Simulation summary

When ZnS (F-43m) is measured, the electron mass is 0.2 m_e (infrared cyclotron resonance in pulsed fields). According to mBJ, 4H-ZnS (P63mc) has a mean electron mass of 0.27 m_e.